As measured, GaP (F-43m) has a C44 of 70.5 GPa (cubic, single crystal). Calculations on zinc-blende GaP (space group F-43m) with revPBE+D3 yield an elastic tensor component C33 of 135 GPa, an elastic tensor component C44 of 68.9 GPa and an elastic tensor component C66 of 68.9 GPa.
Calculations on defect chalcopyrite zinc gallium selenide (space group No. 82) with RPBE yield a ΔH_f of -0.6 eV/atom.
With r²SCAN+rVV10, we obtain for SrB4O7 (space group Pmn21) a cohesion energy of 6.81 eV/atom.
Calculations on In3Lu5 (space group No. 193) with r2SCAN meta-GGA yield a cohesion energy of 4.05 eV/atom.
In experiments on CoCr2O4 (Fd-3m), the volume is 10.34 Å³/atom (diffraction). With r2SCAN meta-GGA, we obtain for spinel CoCr2O4 (space group Fd-3m) a volume of 10 Å3/atom.
Experimentally, CrBr3 (R-3) has an ordered moment of 2.83 μB (rhombohedral BiI3 type, for Cr, polarized neutron diffraction). With RPBE, we obtain for CrBr3 (space group R-3) (remark: it relaxed far from the starting structure) a m_spin(Cr) of 2.87 μB.
Calculations on iron trigallide (FeGa3) (space group No. 136) with PBE0 yield a calculated bandgap of 1.6 eV.
With DFT (PBE), we obtain for C12A7 (Ca12Al14O33) (space group No. 82) (remark: the highest polar mode's) a TO phonon frequency at Γ of 891 cm-1.